Simulation summary

* orthorhombic SnSe (Pnma), under uniaxial strain of -0.8% in the [100] direction: rVV10 volume 29 Å³ per atom [measured: unstrained SnSe (Fm-3m): volume = 27.27 Å³/atom (diffraction)]
* PtRh2Zn (Cmmm): r²SCAN+SOC volume 14 Å³ per atom
* SnZrBr6 (R-3): AM05 volume 33 Å³ per atom
* Nb4Cr (I4/m): DFT (PBEsol) volume 16 Å³ per atom
* B4P3Sb (Amm2), under uniaxial strain of +1.5% in the [100] direction: PET-OMat-S (machine-learned potential) volume 13 Å³ per atom
* InGaB3N5 (Cm): DFT (PBEsol) volume 8 Å³ per atom
* Au2Ag8InSn (Cm): DFT (PBEsol) volume 18 Å³ per atom
* SrHg3Ga (I4mm), under uniaxial strain of -0.75% in the [100] direction: DFT (PBEsol) volume 25 Å³ per atom
* BaIn2Te2Se2 (C2): DFT (r2SCAN) volume 35 Å³ per atom
* V2PtSi2 (Immm): DFT (LDA) volume 13 Å³ per atom
* CaPdGa2Sn (Fmm2): DFT (r2SCAN) volume 21 Å³ per atom
* Pd5PtGe3 (Amm2): DFT (PBEsol) volume 15 Å³ per atom